Calculations on Ru₃PtPdNi in Pmm2 with revPBE yield a density of states within about 0.2 eV of the Fermi energy of 1.527 states/eV per atom. Calculations on ordered Ta₀.₇₅Nb₀.₂₅P in Pmmm with GGA-PBE yield a density of states within about 0.2 eV of the Fermi energy of 0.653 states/eV per atom. Calculations on β1-NiZn (-2.4% biaxial strain in the (001) plane, other dimensions held) with GGA-PBE yield a computed VBM–CBM gap of 0.0 eV. Calculations on Zr4S5Se3 in P3m1 with PET-OMat-S+D3(BJ) (machine-learned potential) yield an average volume per atom of 23 Å³ per atom. With PET-OMat-S (machine-learned potential), we obtain for TaTi₄N₅ in P6̄m2 a compression modulus of 268 GPa. Calculations on MoSb in P6̄m2 with LDA yield an average volume per atom of 19 Å³ per atom. Calculations on CoNiSn2 in Pnnm with PET-OMat-S (machine-learned potential) yield a compression modulus of 112 GPa. Calculations on ordered BiSbSe₀.₅Te₂.₅ in Cm with LDA (remark: doubtful) yield a density of states within about 0.2 eV of the Fermi energy of 0.063 states/eV per atom. Calculations on AlBNAs in P6̄m2 with LDA (remark: doubtful) yield an elastic stiffness constant C44 of 9.02 GPa and an isotropic Poisson ratio (VRH) of 0.243. Calculations on hcp Rh in P6₃/mmc with GGA-PBEsol yield an average volume per atom of 14 Å³ per atom. When Rh (Fm-3m) is measured, the volume is 13.75 Å³/atom (diffraction). Calculations on Cu3Au-type Ni₃Mn with AM05 yield an elastic stiffness constant C44 of 151.3 GPa, a highest spin moment of any atom of 3.026 Bohr magnetons, an isotropic Poisson ratio (VRH) of 0.273, an isotropic aggregate VP of 6.209 km s⁻¹, a transverse acoustic velocity vT in polycrystalline form of 3.470 km s⁻¹ and an elastic Debye temperature θD of 521.5 K. As measured, it has an ordered moment of 3.5 μB (for Mn, roughly). With r²SCAN, we obtain for a sheet of WSeTe (-0.5% uniaxial strain along a shortest lattice vector) a VBM depth below vacuum of 5.0 eV. With r²SCAN, we obtain for HfSi₅C₆ in P3m1 a formation energy from the elements of -0.3 eV per atom. Calculations on IrNi3Si4 in Pm (-0.75% biaxial strain in the (010) plane) with GGA-PBEsol yield a density of states within about 0.2 eV of the Fermi energy of 0.273 states/eV per atom, a ΔE vs. the undeformed cell of 0.588 meV/atom and an avg. in-plane stress (+ = tension) of -1.244 GPa. Calculations on LuScTa₂Se₈ in Cm with GGA-PBE yield an average volume per atom of 28 Å³ per atom. With EAM (force field), we obtain for Co₂NiAg in R3m (remark: without LO-TO splitting) a top zone-centre optical mode of 287 cm⁻¹. Calculations on Nb2TiVO8 in Cm (-2.4% biaxial strain in the (001) plane) with GGA-PBE yield a computed VBM–CBM gap of 0.0 eV. Calculations on Cs3NiCl5 in I4/mcm with GGA-PBE (remark: doubtful) yield a mh* (harmonic average over directions) of 4.492 m₀. With PBE+D3(BJ), we obtain for NbSeTe in R3m (on the lattice of MoSeTe) a N(EF) of 1.192 states/eV per atom and an average Fermi velocity of 2.322 10⁵ m/s. Calculations on ordered KTa₀.₅Nb₀.₅O₃ in P4mm (-1% biaxial strain in the (001) plane) with HSE06@PBE yield a computed direct gap Eg,dir of 4.377 eV. Calculations on ordered SrZr₀.₅Ti₀.₅O₃ in P4/mmm with GGA-PBE yield a computed direct gap Eg,dir of 2.108 eV. Calculations on InGaAl₄N₆ in Cm with LDA yield a computed VBM–CBM gap of 2.6 eV. Calculations on ceria (CeO₂) in Fm3̄m with PBE+D3(BJ)+SOC yield a computed direct gap Eg,dir of 1.843 eV. Experiment gives CeO2 (Fm-3m) a smallest direct gap of 3.27 eV (cubic fluorite, powder, UV-vis absorption). Calculations on NaCrSiO4 in P213 with r²SCAN yield a computed k-mesh bandgap (can be wider than the actual bandgap, values under 0.1 eV given as 0) of 1.25 eV.